DFT results

With SevenNet-l3i5 (machine-learned potential), we obtain for NiGa4 (P3121) an E_f of -0.2 eV/atom.

With MACE-MPA-0 (machine-learned potential), we obtain for CoMo5 (C2/m) a volume per atom of 15 Å³/atom.

Calculations on Ge3SnSeTe3 (R3m) with DFT-PBEsol yield a wavenumber of the lowest-lying optical phonon at the Brillouin zone centre (negative if imaginary) of 50.25 cm^-1.

With DFT-r2SCAN, we obtain for ZnSiSbAs (I212121) a m_h* (harmonic average over directions) of 0.156 m_0.

With PET-MAD-S 1.6+D3(BJ) (machine-learned potential), we obtain for gold(III) chloride (P21/c) a volume per atom of 26 Å³/atom. Measurements on it find a volume of 26.81 Å³/atom (diffraction).

Calculations on C4H10Cl2N6O4Zn (P21/c) (at 2 GPa) with DFT-r2SCAN yield a unit-cell edge length a of 7.974 angstrom, a cell length b of 7.200 angstrom, a lattice parameter c of 11.30 angstrom, a calculated density of 2.207 g/cm3, a ⟨d_NN⟩ of 1.210 angstrom and a shortest H–X distance (X in the first shell) of 1.011 angstrom. In the lab, C4H10Cl2N6O4Zn (P21/c) shows a = 8.02, b = 7.26, c = 11.54 Å (X-ray diffraction, on the paper's own axes).

Calculations on SrMoWS6 (C2/c) with PET-OMAD-S (machine-learned potential) yield an E_f of -0.9 eV/atom.

Calculations on C5FeSe5 (C2/c) with DFT-HSE06 yield a calculated E_gap of 2.3 eV.

Calculations on Ag2CaS2 (I41/amd) with SevenNet-0 (machine-learned potential) yield an E_f of -0.9 eV/atom.

Calculations on V7Ta (I4/mmm) (+4.5% shear strain between [001] and [100]) with SevenNet-l3i5 (machine-learned potential) yield a strain-induced change in total energy of 3.526 meV atom⁻¹ and a σ_shear of 1.778 GPa.

Calculations on WV2CrN4 (P-6m2) with DFT-r2SCAN yield a D(E) averaged from about 0.2 eV below to about 0.2 eV above E_F of 0.553 states/eV per atom.

With PET-MAD-S 1.6 (machine-learned potential), we obtain for Zn2Mg4Ba3Sb6 (P31m) (-2.4% uniaxial strain along [11-20]) a volume per atom of 31 Å³/atom.

Calculations on ZrW4TaN6 (P-6m2) (on the lattice of TaW4MoN6) with DFT-r2SCAN yield a D(E) averaged from about 0.4 eV below to about 0.4 eV above E_F of 0.384 states/eV per atom.

Calculations on ZnCd2MgSe4 (P-42m) with GAM (remark: without LO-TO splitting) yield a highest optical phonon frequency at Γ of 255 cm^-1.

With DFT-r2SCAN, we obtain for MoV2Ge (Ama2) a volume per atom of 14 Å³/atom.

With N12, we obtain for Ni3Co (P-6m2) (+0.5% biaxial strain in the (0001) plane) (remark: doubtful: the average over energy may be far from the value at the Fermi level itself, and can even change the other way) a D(E) averaged from about 0.2 eV below to about 0.2 eV above E_F of 1.486 states/eV per atom.